{"formula": "Co2RuSi", "sg": "Fm-3m", "xc": "r2SCAN", "remark": "doubtful", "mean atomic volume [A^3/atom]": 12.0}
{"formula": "GeBr4", "sg": "P-43m", "case": "biaxial ε_∥ = +4.5%, (001) plane", "xc": "SevenNet-0+D3(BJ) (machine-learned potential)", "mean atomic volume [A^3/atom]": 38.8, "lab value": "unstrained GeBr4 (P21/c): volume = 34.68 Å³/atom (93 K, diffraction)"}